- rhombohedral AgCu3O2 in R-3m: DFT-PBEsol (remark: doubtful) lattice constant c 9.118 Å
- trigonal Cd3MgZn2O6 in P31m: MACE-MPA-0 (machine-learned potential) elastic constant C44 21.19 GPa, Poisson's ratio (Hill average) 0.375, longitudinal speed of sound in a polycrystal 4.974 km/s, transverse speed of sound in a polycrystal 2.226 km/s, elastic Debye temperature 306.2 K
- cubic ordered Mg0.75Zn0.25O in Pm-3m: revPBE+U+D4 mean electronic relative permittivity 3.658, long-wavelength refractive index (mean over directions) 1.913, birefringence (extraordinary less ordinary index) 0.000
- cubic Ba2RuTaO6 in Fm-3m: DFT-PBEsol density of states within about 0.2 eV of the Fermi level 0.402 states/eV per atom, spin polarisation near the Fermi level -61.57 %, largest spin moment on one atom 0.604 μB
- PbSnO2, ultrathin sheet, +1.5% uniaxial strain along the shortest lattice vector, other dimensions fixed: DFT-HSE06 calculated band gap 3.3 eV
- LaYAl2O6 in I-42m, -0.5% biaxial strain in the (001) plane: DFT-PBEsol volume 10 Å³ per atom
- hexagonal InSn in P6_3/mmc: DFT-PBEsol density of states within about 0.2 eV of the Fermi level 0.553 states/eV per atom
- hexagonal TiMoN2 in P-6m2, -1% biaxial strain parallel to (10-10): DFT-PBEsol lattice constant c 5.474 Å, density 7.497 g/cm³, mean distance to the nearest neighbour 2.123 Å, shortest distance from Ti to its first shell of neighbours 2.144 Å, longest distance from Ti to its first shell of neighbours 2.152 Å, strain normal to the (10-10) plane 0.591 %
- trigonal ordered Ga0.5Al0.5N in P3m1, +2% (0001) biaxial strain, out-of-plane dimension fixed: DFT-PBEsol mean distance to the nearest neighbour 1.931 Å, shortest distance from Al to its first shell of neighbours 1.914 Å, longest distance from Al to its first shell of neighbours 1.936 Å
- Ca3La3CdPb in R-3m: MACE-MPA-0 (machine-learned potential) energy of formation -0.2 eV per atom
- Be4I5Br3 in P1, -1.5% biaxial strain in the (001) plane: DFT (LDA) (remark: doubtful) hole mass (harmonic mean over directions) 2.824 m_e
- rutile titanium dioxide in P4_2/mnm, [100], [001] shear strain component = +4.5%: DFT-PBEsol mean electronic relative permittivity 7.985, long-wavelength refractive index (mean over directions) 2.826 [measured: unstrained TiO2 (rutile, P42/mnm): electronic permittivity 7.3 (square of refractive index), refractive index 2.903 (at 589 nm, higher of two principal indices)]
- orthorhombic tantala in Cmmm, +4.5% biaxial strain parallel to (001): RPBE calculated band gap 2.0 eV [measured: unstrained Ta2O5 (phase not stated): band gap 4.2 eV (300 K)]
- orthorhombic ordered Ge0.25Si0.75 in Fmm2: DFT (LDA) volume 21 Å³ per atom
- orthorhombic Mg2ZnO3 in Immm, -2% biaxial strain parallel to (010): revPBE energy relative to the unstrained cell 8.049 meV/atom, mean in-plane stress, positive in tension -6.587 GPa
- rhombohedral In2Al5P7 in R3m: PET-OMAD-S (machine-learned potential) bulk modulus 77 GPa
- cubic AgSn3 in Pm-3m: DFT-PBE mean Fermi velocity 8.254 10⁵ m/s
- Hf2ZrSe6, ultrathin sheet, under an in-plane biaxial strain of +3%: DFT-PBEsol mean distance to the nearest neighbour 2.679 Å, height between the outermost atoms 3.045 Å, shortest distance from Se to its first shell of neighbours 2.676 Å, longest distance from Se to its first shell of neighbours 2.700 Å
- orthorhombic ordered TiGa0.5Al0.5 in Cmmm, +1.5% (100) biaxial strain, out-of-plane dimension fixed: DFT-PBEsol mean distance to the nearest neighbour 2.783 Å, shortest distance from Ga to its first shell of neighbours 2.783 Å, longest distance from Ga to its first shell of neighbours 2.841 Å
- trigonal ordered ZrGe0.5Sn0.5 in P3m1: DFT-PBEsol calculated band gap 0.0 eV
- PbSnO3 in Amm2: HSE06@PBE calculated band gap 2.1 eV [measured: PbSnO3 (Fd-3m): band gap 2.8 eV (powder, UV-vis diffuse reflectance)]
- cubic SrMgGe in F-43m: DFT (LDA) (remark: doubtful) mean electron mass 0.47 electron masses
- hexagonal In2GaAlO6 in P-6m2, -2.25% biaxial strain parallel to (0001): DFT-r2SCAN calculated smallest direct gap 3.021 eV
- tetragonal KInS2 in I-42d: PET-OMAD-S (machine-learned potential) volume 28 Å³ per atom [measured: KInS2 (C2/c): volume 27.91 Å³/atom (diffraction)]
- ZnLaScO4 in I4mm: DFT-PBEsol mean electron mass 0.66 electron masses
- trigonal Ga2AsBi in P3m1, under uniaxial strain of -2% in the [1-100] direction: SevenNet-0 (machine-learned potential) volume 28 Å³ per atom
- CdSnO3 in C2/m: DFT-PBEsol calculated band gap 0.8 eV [measured: CdSnO3 (Pnma): band gap 3.0 eV (powder)]
- zinc-blende aluminum arsenide in F-43m: DFT (LDA) static permittivity 11 [measured: static permittivity 10.1 (zincblende, 300 K)]
- orthorhombic MoCoNiSi6 in Imm2: DFT-PBE energy of formation -0.2 eV per atom
- trigonal ordered Sc0.5In0.5N in P3m1: LDA (VWN) (remark: doubtful) hole mass (harmonic mean over directions) 0.606 m_e
- berndtite (tin disulfide) in P-3m1, [1-100], [0001] shear strain component = +5.4%: PET-OMat-S+D3(BJ) (machine-learned potential) energy relative to the unstrained cell 1.195 meV/atom, shear stress 0.324 GPa
- WNbS2Te2 in P3m1: rVV10 (remark: doubtful: it includes the strain energy of another functional's geometry) energy of formation -0.5 eV per atom